Simulation summary

DFT-r2SCAN predicts that monoclinic CaSrN$_{4}$ [C2] (remark: without LO-TO splitting) has a highest zone-center phonon frequency of 1544 cm⁻¹.
DFT-r2SCAN gives orthorhombic palladium selenite (PdSeO$_{3}$) [Pnma] (remark: without LO-TO splitting) a highest zone-center phonon frequency of 829 cm⁻¹.
DFT-r2SCAN predicts that tetragonal strontium thiogallate (SrGa$_{2}$S$_{4}$) [I422] (remark: without LO-TO splitting) has a highest zone-center phonon frequency of 402 cm⁻¹.
DFT-r2SCAN predicts that scheelite strontium tungstate (remark: without LO-TO splitting) has a highest zone-center phonon frequency of 933 cm⁻¹. In experiments on it, the highest zone-centre phonon is 921 cm⁻¹ (room-temperature Raman scattering).
DFT-r2SCAN gives ThPd2Si2 [I4/mmm] (remark: without LO-TO splitting) a highest zone-center phonon frequency of 411 cm⁻¹.
r2SCAN+rVV10 predicts that monoclinic Al$_{5}$CuTe$_{8}$ [C2] (remark: without LO-TO splitting) has a highest zone-center phonon frequency of 349 cm⁻¹.
DFT-r2SCAN gives orthorhombic Ca$_{3}$C$_{3}$Cl$_{2}$ [Cmcm] (remark: has imaginary modes; without LO-TO splitting) a highest zone-center phonon frequency of 1784 cm⁻¹.
r2SCAN+U gives trigonal InFeF$_{6}$ [P-31c] (remark: without LO-TO splitting) a highest zone-center phonon frequency of 623 cm⁻¹.